| Crystal | Space group | System | Method | Theoretical band gap [eV] | experiment |
|---|---|---|---|---|---|
| MgGeN₂ | P3m1 | +1.6% biaxial strain in the (0001) plane | WC | 0.00 | MgGeN2 (Pna21): band gap = 4.28 eV (film, optical transmittance) |
| Na3As-type Na₃Sb | - | - | DFT-PBE | 0.44 | band gap = 1.1 eV (hexagonal, n-type photocathode) |
| wurtzite GeC | P6₃mc | at 1.5 GPa | DFT-HSE06 | 3.27 | - |
| NaTlSe2 | R-3m | - | DFT-PBEsol | 0.16 | - |